First-principles data

tetragonal copper(I) azide (CuN3) (I41/amd, No. 141) by r²SCAN + SOC (remark: The undoped crystal's own electrons and holes change the coefficient by 10 μV/K or more up to 10¹⁸ per cm³ at 900 K, and the second set's often at heavier doping and lower temperature too. Those values hang on the gap, and on giving electrons and holes the same relaxation time. r2SCAN usually makes a gap too narrow. HSE06 gives these bands a gap of 2.03 eV) -> undoped electrical conductivity over relaxation time along the a axis at 600 K 9.2e-05 ×10¹⁸ per Ω m s, undoped electrical conductivity over relaxation time along the a axis at 900 K 0.0064 ×10¹⁸ per Ω m s, intrinsic c-axis conductivity per unit relaxation time (σc/τ) at T = 600 K 0.00026 ×10¹⁸ per Ω m s, intrinsic c-axis conductivity per unit relaxation time (σc/τ) at T = 900 K 0.019 ×10¹⁸ per Ω m s
As2Te2S (P-1) by r²SCAN + SOC (remark: The undoped crystal's own electrons and holes change the coefficient by 10 μV/K or more up to 10¹⁹ per cm³ at 600 K and up to 10²⁰ at 900 K, and the second set's often at heavier doping and lower temperature too. Those values, of which some even have their sign reversed, hang on the gap, and on giving electrons and holes the same relaxation time. r2SCAN usually makes a gap too narrow. HSE06 gives these bands a gap of 0.74 eV) -> intrinsic thermopower at 300 K with a scattering rate proportional to the density of states -574 μV K⁻¹, intrinsic thermopower at 600 K with a scattering rate proportional to the density of states -308 μV K⁻¹, intrinsic thermopower at 900 K with a scattering rate proportional to the density of states -249 μV K⁻¹
trigonal MoW3Te6Se2 (P3m1, No. 156), p-type transport by r²SCAN + SOC (remark: The undoped crystal's own electrons and holes change the coefficient by 10 μV/K or more up to 10¹⁹ per cm³ at 300 K, up to 10¹⁹ at 600 K and up to 10²⁰ at 900 K, and the second set's often at heavier doping and lower temperature too. Those values, of which some even have their sign reversed, hang on the gap, and on giving electrons and holes the same relaxation time. r2SCAN usually makes a gap too narrow. HSE06 gives these bands a gap of 0.30 eV) -> S at carrier concentration 1e+18 cm⁻³ and T = 900 K -47 μV K⁻¹, S at carrier concentration 1e+19 cm⁻³ and T = 900 K -22 μV K⁻¹, S at carrier concentration 1e+20 cm⁻³ and T = 900 K 125 μV K⁻¹, S at carrier concentration 1e+21 cm⁻³ and T = 900 K 100 μV K⁻¹
inverse spinel nickel gallate (Imma, No. 74), 300 K by r²SCAN+U -> lattice thermal conductivity along the a axis within a single 100 nm grain 13 W/(m K), lattice thermal conductivity along the b axis within a single 100 nm grain 14 W/(m K), intragrain lattice thermal conductivity along c for a grain size of 100 nm 13 W/(m K)
monoclinic CrCoRbF6 (C2/m, No. 12) by r²SCAN+U (remark: has imaginary modes) -> most negative vibrational frequency of the lattice -46 cm-1, highest lattice vibrational frequency 643 cm-1, maximum longitudinal phonon frequency at the Gamma point 623 cm-1
orthoferrite SmFeO3, 600 K by r²SCAN+U -> 50% thermal conductivity accumulation frequency at 100 nm grain size 71 cm-1, 90% thermal conductivity accumulation frequency at 100 nm grain size 314 cm-1
ZnAlON (Pmc21) by DFT (r2SCAN) (remark: signs depend on the cell's orientation) -> piezoelectric stress coefficient e15 -0.13 C m⁻², piezoelectric stress coefficient e24 -0.52 C m⁻², piezoelectric stress coefficient e31 -0.31 C m⁻², piezoelectric stress coefficient e32 -0.25 C m⁻², piezoelectric stress coefficient e33 1.43 C m⁻²
orthorhombic iron cobaltite (Co2FeO4) (Imma, No. 74), 300 K by r²SCAN+U -> median phonon MFP for thermal transport 190 nm, κ-weighted median phonon speed 3.8 km/s, median relaxation time τ of the heat carriers 41 ps
NbP (I41md) by DFT (r2SCAN) -> pressure coefficient of the highest-frequency mode 2.4 cm-1/GPa, γi of the highest-frequency mode 1.17, lowest mode Grüneisen parameter γi, excluding modes below 50 cm-1 1.17, bulk modulus 193 GPa [observed: bulk modulus = 207 GPa (synchrotron XRD in a diamond anvil cell)]
orthorhombic ZnZr2N (Cmcm, No. 63) by DFT (r2SCAN) -> ħω_p,a 4.2 eV, Drude plasma frequency along b 2.4 eV, plasma energy along the c axis 2.7 eV
D023 titanium trialuminide by DFT (r2SCAN) -> ħω_p 4.0 eV, r.m.s. band velocity at the Fermi level 0.54 ×10⁶ m/s, ω_log 31 meV, Allen–Dynes root-mean-square phonon frequency ω2 34 meV, electron-phonon coupling constant λ times mean square phonon energy 180 meV², phonon energy at 50% of the integrated e-ph coupling strength λ 32 meV
SrGeOSe2 (P212121), at 300 K by DFT (r2SCAN) -> median phonon MFP for thermal transport 10 nm, κ-weighted median phonon speed 1.6 km/s, median relaxation time τ of the heat carriers 7.4 ps
hexagonal PdIrMg4Si2 (P-6m2, No. 187) by DFT (r2SCAN) -> elastic compliance sum S11 + S12 at 0 K 3.14 1/TPa, s13(0 K) -0.83 1/TPa, s33(0 K) 7.55 1/TPa
orthorhombic TiCaN2 (Pmmn, No. 59), conduction electrons by HSE06 + SOC -> S at carrier concentration 1e+18 cm⁻³ and T = 900 K -574 μV K⁻¹, S at carrier concentration 1e+19 cm⁻³ and T = 900 K -376 μV K⁻¹, S at carrier concentration 1e+20 cm⁻³ and T = 900 K -179 μV K⁻¹
orthorhombic CuBSeS (I212121, No. 24) by DFT (r2SCAN) -> average Cu vibrational frequency ωav 134 cm-1, average B vibrational frequency ωav 543 cm-1, average Se vibrational frequency ωav 196 cm-1, average S vibrational frequency ωav 317 cm-1
tetragonal SnSrTe2 (P4/mmm, No. 123) by r²SCAN + SOC (remark: The undoped crystal's own electrons and holes change the coefficient by 10 μV/K or more up to 10¹⁸ per cm³ at 600 K and up to 10¹⁹ at 900 K, and the second set's often at heavier doping and lower temperature too. Those values hang on the gap, and on giving electrons and holes the same relaxation time. r2SCAN usually makes a gap too narrow. HSE06 gives these bands a gap of 0.50 eV) -> undoped thermopower at 300 K with ∇T along a 148 μV K⁻¹, undoped thermopower at 600 K with ∇T along a 117 μV K⁻¹, undoped thermopower at 900 K with ∇T along a 90 μV K⁻¹, undoped c-axis Seebeck coefficient at 300 K 23 μV K⁻¹, undoped c-axis Seebeck coefficient at 600 K -37 μV K⁻¹, undoped c-axis Seebeck coefficient at 900 K -93 μV K⁻¹
rhombohedral ScRbO2 (R-3m, No. 166), 300 K by DFT (r2SCAN) -> lattice thermal conductivity along the a axis within a single 100 nm grain 7.5 W/(m K), lattice thermal conductivity along the b axis within a single 100 nm grain 7.5 W/(m K), intragrain lattice thermal conductivity along c for a grain size of 100 nm 3.4 W/(m K)
AsPO5 (C2/c) by DFT (r2SCAN) -> band center of the strongest IR absorption 1045 cm-1, integrated intensity of the strongest infrared absorption band 1474 km/mol, ΣI_IR 6282 km/mol, highest polar LO phonon frequency 1203 cm-1
NiCo3O8 (R-3m) by r²SCAN+U+rVV10 and HSE06 -> highest polar LO phonon frequency 726 cm-1
orthorhombic lithium orthothioborate (Li3BS3) (Pnma, No. 62), 600 K by DFT (r2SCAN) -> κL 1.5 W/(m K), lattice thermal conductivity without isotope scattering 1.5 W/(m K), lattice thermal conductivity κL for 100 nm grains 1.3 W/(m K), lattice thermal diffusivity (D_lat) 0.68 mm²/s, isochoric heat capacity per unit volume 2.15 MJ/(m³ K), Cv-weighted anharmonic phonon linewidth as % of frequency 7.7
Zr6AuIn (Pm-3) by PBEsol + SOC -> temperature coefficient of resistivity at 300 K 0.36 % per K, 77 K resistivity 6.7 μΩ-cm, resistivity of a 8 nm nanowire along the most favorable of the three axes at 300 K 60 μΩ-cm, current-weighted electron mean free path at 300 K 5.6 nm, Drude lifetime τD at T = 300 K 11 fs, carrier thermal conductivity at 300 K according to the Wiedemann–Franz law 18 W/(m K)
tetragonal NiSi3P4 (I-42m, No. 121) by DFT (r2SCAN) -> maximum thickness-shear electromechanical coupling coefficient k² 2.5 %, largest thin-film piezoelectric coefficient e31,f 0.64 C m⁻², max. energy harvesting FoM 2.4 GPa
trigonal Pt2AgSe3 (P-3m1, No. 164) by DFT (r2SCAN) -> electronic dielectric constant 24.7, ε_ionic 4.41, index of refraction (n) 4.97, n_max − n_min 1.654, reflectivity below the band gap 0.443, electronic polarizability volume 26.5 Å³ per formula unit
tetragonal In4CuAg3Te8 (P-4, No. 81) by r²SCAN + SOC (remark: The undoped crystal's own electrons and holes change the coefficient by 10 μV/K or more up to 10¹⁸ per cm³ at 600 K and up to 10¹⁹ at 900 K, and the second set's often at heavier doping and lower temperature too. Those values, of which some even have their sign reversed, hang on the gap, and on giving electrons and holes the same relaxation time. r2SCAN usually makes a gap too narrow. HSE06 gives these bands a gap of 0.77 eV) -> undoped electrical conductivity over relaxation time at 300 K 0.0013 ×10¹⁸ per Ω m s, undoped electrical conductivity over relaxation time at 600 K 0.096 ×10¹⁸ per Ω m s, undoped electrical conductivity over relaxation time at 900 K 0.48 ×10¹⁸ per Ω m s
cubic Zn4B6O12S (I-43m, No. 217), conduction electrons by HSE06 + SOC -> maximum PF/τ at 300 K 2.9 ×10¹⁰ W/(m K² s), maximum PF/τ at 600 K 8.0 ×10¹⁰ W/(m K² s), maximum PF/τ at 900 K 14 ×10¹⁰ W/(m K² s)
orthorhombic ammonium beryllium phosphate (NH4BePO4) (Pna21, No. 33) by DFT (r2SCAN) -> elastic stiffness constant C44 56.0 GPa, elastic stiffness constant C55 28.8 GPa, elastic stiffness constant C66 56.8 GPa
orthorhombic PdMg2O4 (Cmmm, No. 65) by DFT (r2SCAN) -> average Mg vibrational frequency ωav 313 cm-1, average Pd vibrational frequency ωav 281 cm-1, average O vibrational frequency ωav 472 cm-1
β-antimony tetroxide (C2/c, No. 15) by DFT (r2SCAN) -> average Sb vibrational frequency ωav 198 cm-1, average O vibrational frequency ωav 448 cm-1
monoclinic Al3Mo (C2/m, No. 12) by HSE06 + SOC -> intrinsic thermopower at 300 K with a scattering rate proportional to the density of states -184 μV K⁻¹, intrinsic thermopower at 600 K with a scattering rate proportional to the density of states -135 μV K⁻¹, intrinsic thermopower at 900 K with a scattering rate proportional to the density of states -109 μV K⁻¹
orthorhombic Sn2Pt2NbSc (Pmn21, No. 31) by r²SCAN + SOC (remark: The undoped crystal's own electrons and holes change the coefficient by 10 μV/K or more up to 10¹⁸ per cm³ at 600 K and up to 10¹⁹ at 900 K, and the second set's often at heavier doping and lower temperature too. Those values, of which some even have their sign reversed, hang on the gap, and on giving electrons and holes the same relaxation time. HSE06 gives these bands a gap of 0.88 eV) -> intrinsic thermopower at 300 K with a scattering rate proportional to the density of states -238 μV K⁻¹, intrinsic thermopower at 600 K with a scattering rate proportional to the density of states -30 μV K⁻¹, intrinsic thermopower at 900 K with a scattering rate proportional to the density of states 17 μV K⁻¹
monoclinic InSeS (P21/c, No. 14) by r²SCAN+rVV10 -> highest lattice vibrational frequency 345 cm-1, average phonon frequency 164 cm-1, Debye temperature from the mean lattice vibrational frequency 315 K, max. phononic bandgap width 18 cm-1, zero-point energy 30.5 meV per atom, cV(298 K) 0.310 J/(g K)
tetragonal Sc2Ba3S6 (I4/mmm, No. 139), conduction electrons by r²SCAN + SOC -> S at carrier concentration 1e+18 cm⁻³ and T = 600 K -582 μV K⁻¹, S at carrier concentration 1e+19 cm⁻³ and T = 600 K -384 μV K⁻¹, S at carrier concentration 1e+20 cm⁻³ and T = 600 K -187 μV K⁻¹, S at carrier concentration 1e+21 cm⁻³ and T = 600 K -52 μV K⁻¹